Computed values

PBE+D2 gives the trigonal GaBNSb(11-20) surface [P3m1] (8.6 Å thick) a work function of 4.26 eV. Experimentally, bulk SrSnO3 (Pnma) has a band gap of 3.9 eV (powder, 295 K, UV-Vis-NIR reflectance). DFT-PBE gives the orthorhombic strontium stannate(100) surface [Pnma] (8.7 Å thick) a calculated band gap of 1.37 eV. DFT-HSE06 gives the (11-20) surface of SnSi2Ge3 [P3m1] (4.0 Å film, hydrogen-capped) an ionization energy of 5.35 eV. PBE+D3(BJ) gives a 2D slab of rhombohedral SbBiSeTe2 [R3m] (number of layers: 2) (remark: doubtful) an ionization energy of 4.86 eV. DFT-PBEsol predicts that a neutral missing titanium atom in monoclinic Hf2ZrTiN4 [P2/m] (simulation box of 32 atoms) has a mean outward shift of the defect site's first shell of neighbours of 0.099 Å and a largest shift of a host atom of 0.121 Å. Measurements on SnO2 (P42/mnm) find a formation enthalpy of -577.6 kJ/mol (298 K). DFT-r2SCAN gives rutile tin dioxide [P42/mnm] (remark: doubtful: it includes the strain energy of another functional's geometry) a formation energy of -1.96 eV/atom. DFT-PBE predicts that cubic Si4Ge3C [P-43m] has a bulk modulus of 92 GPa. AM05 gives the orthorhombic HfWCo2Si2(010) surface [Pmc21] (7.1 Å thick) (remark: doubtful: it includes the strain energy of another functional's geometry) a surface energy of 3.22 J/m2. DFT-PBEsol predicts that hexagonal ZrSiC2 [P63mc] has a bulk modulus of 166 GPa. DFT-PBE predicts that the trigonal SnGe4Si(11-20) surface [P3m1] (slab thickness 8.2 Å, H-passivated) has a calculated smallest direct gap of 1.148 eV. DFT-PBEsol gives the tetragonal MgHg2Te3(100) surface [I-4m2] (9.2 Å thick) a surface energy of 0.23 J/m2. When SiO2 (P42/mnm) is measured, the volume is 7.76 Å³/atom (diffraction). SevenNet-0 (machine-learned potential) gives stishovite (silica) a volume of 8.0 Å³/atom. DFT (LDA) gives the rhombohedral CdHgSSe(11-20) surface [R3m] (8.6 Å thick) an ionization energy of 5.90 eV. DFT-PBE gives the monoclinic Ge2BiSbTe5(010) surface [Cm] (12.1 Å thick) an electron affinity of 4.11 eV. DFT-r2SCAN predicts that Nb substituting for Ta (6-fold site) in TaMoN2 [P-6] (11.1% Nb) has a density of states within about 0.4 eV of the Fermi level of 0.500 states/eV per atom. DFT-PBEsol predicts that orthorhombic SnSiO4 [Cmmm] has a lattice constant a of 6.276 Å, a lattice constant b of 6.437 Å, a lattice constant c of 2.956 Å, a density of 5.862 g/cm³, a mean distance to the nearest neighbour of 1.839 Å and a mean distance from Sn to its 6 nearest neighbours of 2.040 Å. DFT-PBEsol gives a gold-on-platinum substitution (site 2 of 8) in monoclinic Pt2GeSi [Pm] (1/16 substitution) a substitution energy of 1.53 eV. DFT-PBE predicts that monoclinic Ni3In2Bi2 [C2/m] has a density of states within about 0.2 eV of the Fermi level of 0.524 states/eV per atom, a shear modulus (Hill average) of 26.57 GPa and a Young's modulus (Hill average) of 70.16 GPa. DFT-PBEsol gives a 2D slab of Pt4SeS7 (remark: doubtful) an ionization energy of 6.45 eV. SevenNet-0 (machine-learned potential) gives the orthorhombic CoNiGeSi(110) surface [Pmm2] (4.4 Å thick) (remark: doubtful: the cells may differ in a second way, such as a distortion that only some of them made, so their differences needn't come from the stated change) a surface energy of 0.88 J/m2. DFT-PBEsol gives rhombohedral Al3InAsSb3 [R3m] a hole mass (harmonic mean over directions) of 0.151 m_e, a shear modulus (Hill average) of 27.95 GPa, a Young's modulus (Hill average) of 71.57 GPa, a highest zone-centre vibration of the computed cell of 329.9 cm⁻¹ and an energy of mixing from Al4AsSb3 and In4AsSb3 in the P-43m structure of 6.070 meV/atom. PBE+D3(BJ) predicts that a neutral missing indium atom (site 2 of 3) in monoclinic In3Al2As4Sb [Cm] (30-site supercell, all Δμ = 0 relative to the elemental phases) (remark: doubtful: it includes the strain energy of another functional's geometry) has a formation energy of 2.47 eV. When SnCu (P63/mmc) is measured, the volume is 19.33 Å³/atom (diffraction). PET-OMAD-S (machine-learned potential) predicts that NiAs-type SnCu has a volume of 18.2 Å³/atom. PET-MAD-S 1.6 (machine-learned potential) predicts that neutral interstitial copper in rhombohedral SnGeSeTe [R3m] (28-site supercell, all Δμ = 0 relative to the elemental phases) has a formation energy of 1.02 eV.